formula & space group & system & functional & remark & result & lab value \\
\hline
V5B2Si T2 phase & - & - & DFT (r2SCAN) & - & near-Fermi-level density of states (DOS, window half-width ≈ 0.4 eV) 0.429 states/eV per atom & - \\
WMoS2Te2 & P3m1 & - & DFT-LDA & - & computed band-gap energy 0.5 eV & - \\
YScInN3 & P3m1 & - & DFT (r2SCAN) & - & volume per atom 13 A^3/atom & - \\
InGaPSb & Cm & - & rVV10 & - & E_f -0.1 eV atom⁻¹ & - \\
vacancy-ordered double perovskite Cs2ZrCl6 & - & - & DFT (PBE) & without LO-TO splitting & highest phonon wavenumber at q = 0 (without LO–TO splitting) 307 cm^-1 & - \\
AgInSe2 & P3m1 & - & DFT (PBEsol) & - & wavenumber of the lowest-lying optical phonon at the Brillouin zone centre (negative if imaginary) 26.44 cm^-1 & - \\
CdHgTe2 & P3m1 & -3% uniaxial strain along [11-20], other dimensions held & mBJ & - & computed Eg^dir 0.610 eV & - \\
GaS & - & sheet & HSE06@PBE & - & electron affinity χ 3.4 eV & - \\
LuTaO4 & Cmmm & - & SevenNet-l3i5 (machine-learned potential) & - & E_f -3.2 eV atom⁻¹ & - \\
In4GaP4As & Imm2 & - & DFT-LDA & - & me* 0.03 m₀ & - \\
Ga2AlSb3 & Imm2 & - & GLLB-SC & - & computed Eg^dir 0.629 eV & - \\
HfGeTi2O8 & Pmm2 & -3% biaxial strain in the (001) plane & rVV10 & - & volume per atom 11 A^3/atom & - \\
FeCoPdIr & Pmmm & - & DFT (PBEsol) & - & total magnetic moment per atom 1.2 μB per atom & - \\
HfZr3O8 & P-4m2 & +2% uniaxial strain along [110] & PET-MAD-S 1.6+D3(BJ) (machine-learned potential) & - & volume per atom 11 A^3/atom & - \\
epsilon-Ti2N & - & -1% biaxial strain in the (001) plane & SCAN & - & near-Fermi-level density of states (DOS, window half-width ≈ 0.2 eV) 0.457 states/eV per atom & - \\
Pb2CGe & P3m1 & - & PET-OMat-S (machine-learned potential) & - & volume per atom 23 A^3/atom & - \\
Zr2GeSiO8 & P3 & +0.75% uniaxial strain along [11-20] & DFT (PBEsol) & - & average transverse strain -0.222 % & - \\
BiInSe3 & - & 2D sheet & DFT (PBEsol) & doubtful & ionization potential (IP) 5.7 eV & - \\
double perovskite Ba2YNbO6 & - & - & PET-OMat-S (machine-learned potential) & - & volume per atom 16 A^3/atom & volume 14.99 Å³/atom (diffraction) \\
LiAgCuTe2 & C2/m & - & DFT (PBEsol) & - & near-Fermi-level density of states (DOS, window half-width ≈ 0.2 eV) 0.353 states/eV per atom & - \\
ReO3-type WO3 & - & - & DFT (r2SCAN) & - & volume per atom 14 A^3/atom & WO3 (P21/c): volume 13.24 Å³/atom (diffraction) \\
VSnS2Se2 & - & 2D sheet & DFT (PBE) & - & E_f -0.5 eV atom⁻¹ & - \\
GeSi2O6 & C2 & +0.8% uniaxial strain along [001] & DFT-LDA & - & computed band-gap energy 5.2 eV & - \\
HfTi6N7 & C2/m & - & DFT (PBE) & - & near-Fermi-level density of states (DOS, window half-width ≈ 0.4 eV) 0.412 states/eV per atom & - \\
TaNb3Mo2C3 & P3m1 & - & PET-OMat-S (machine-learned potential) & - & G_VRH 103.1 GPa; Hill Young's modulus EH 269.4 GPa; C11 412.0 GPa; C12 127.6 GPa; C13 149.8 GPa; C33 404.2 GPa & - \\
TaTe2 & - & 2D sheet & WC & - & work function φ 4.4 eV & - \\
ZrNb3C4 & R-3m & - & DFT-LDA & - & near-Fermi-level density of states (DOS, window half-width ≈ 0.2 eV) 0.325 states/eV per atom & - \\
TiTaSi2 & P-6m2 & +1.2% uniaxial strain along [001] & LDA (VWN) & - & near-Fermi-level density of states (DOS, window half-width ≈ 0.2 eV) 0.443 states/eV per atom; mean Fermi speed 6.222 10⁵ m/s & - \\
Ge3Sn & P-4m2 & - & PET-OMAD-S (machine-learned potential) & - & G_VRH 28.57 GPa; Hill Young's modulus EH 73.05 GPa; C11 97.78 GPa; C12 25.17 GPa; C13 41.73 GPa; C33 81.62 GPa & - \\
Ni5AuZn6 & Pmmm & +1% biaxial strain in the (100) plane & DFT (PBEsol) & - & near-Fermi-level density of states (DOS, window half-width ≈ 0.4 eV) 0.356 states/eV per atom; elastic strain energy 1.018 meV/atom; mean in-plane stress (negative in compression) 1.192 GPa & - \\
CdZnS2 & P3m1 & +4.5% biaxial strain in the (11-20) plane, other dimensions held & DFT (PBEsol) & - & hole conductivity effective mass (directional harmonic mean) 0.389 m₀; elastic strain energy 38.15 meV/atom; mean in-plane stress (negative in compression) 5.878 GPa & - \\
Fe2NbGe2 & Pbcm & - & DFT (PBE) & - & highest spin moment of any atom 1.930 Bohr magnetons & - \\